According to r²SCAN+rVV10, BeGe2P2 in I41/amd has a computed E$_{g}$ of 0.58 eV.
According to r2SCAN, Na$_{3}$VO$_{4}$·3H$_{2}$O in R3 has a computed E$_{g}$ of 4.43 eV.
At the HSE06 level, Zr$_{2}$MgCN$_{2}$ in P-3m1 shows a computed E$_{g}$ of 0.00 eV.
At the HSE06 level, α-silver metavanadate shows a computed E$_{g}$ of 3.17 eV.
At the r2SCAN level, Bi$_{4}$Sn$_{3}$Ba$_{3}$ in Pm shows a computed E$_{g}$ of 0.00 eV.
According to r2SCAN, FeLuBC in Pm has a computed E$_{g}$ of 0.00 eV.
At the HSE06 level, zinc metasilicate in Cm shows a computed E$_{g}$ of 5.21 eV.
According to r2SCAN, In2Ga3N5 in P21 has a computed E$_{g}$ of 1.20 eV. When In2Ga3N5 (alloy, P63mc) is measured, the band gap is 2.05 eV (film, optical transmission).